[PBE+rVV10L] ordered Hf0.25Zr0.25Ti0.5Si [Pmmm]: density of states within about 0.2 eV of the Fermi level = 0.546 states/eV per atom
[PBE] CoNi3Si8 [Cmmm]: lattice constant a = 7.647 Å, lattice constant b = 10.79 Å, lattice constant c = 3.830 Å, density = 4.830 g/cm³, mean distance to the nearest neighbour = 2.323 Å
[BLYP] ordered CdSe0.5Te0.5 [R3m]: energy relative to the R-3m structure = -208.9 meV/atom
[r2SCAN] lanthanum disilicide (LaSi2) [P4132]: density = 4.861 g/cm³, mean distance to the nearest neighbour = 2.639 Å, lattice constant a = 6.436 Å, mean distance from the La site to its 8 nearest neighbours = 3.233 Å [experimental value: LaSi2 (tetragonal, I41/amd): density 5.14 g/cm³ (theoretical density)]
[MACE-MPA-0 (machine-learned potential)] Cr3InN [Pm-3m]: bulk modulus = 122 GPa
[PBEsol] Ti5MoC6 [C2/m]: volume = 9.9 Å³ per atom
[PBEsol] Hf2TiSnO8 [P2]: mean electron mass = 2.07 electron masses
[optB86b-vdW] C54-titanium disilicide, +3% biaxial strain in the (010) plane: calculated band gap = 0.00 eV [experimental value: unstrained TiSi2 (Fddd): band gap 0 eV (a metal, no gap)]
[PET-OMAD-S+D3(BJ) (machine-learned potential)] BiSbSe2Te [R3m] (remark: without LO-TO splitting): top optical phonon = 183 cm⁻¹ [experimental value: highest zone-centre phonon 186.6 cm⁻¹ (5 K, polarised Raman scattering)]
[LDA] ordered Zr0.25Hf0.75O2 [Cmmm]: bulk modulus = 233 GPa
[PBE+U] Ca7MnIr2O12 [R32]: calculated gap between filled and empty bands at the mesh's k-points, which can be wider than the band gap (0 if under 0.1 eV) = 0.00 eV
[PBEsol] LaYCu2Sb4 [P4mm]: calculated band gap = 0.00 eV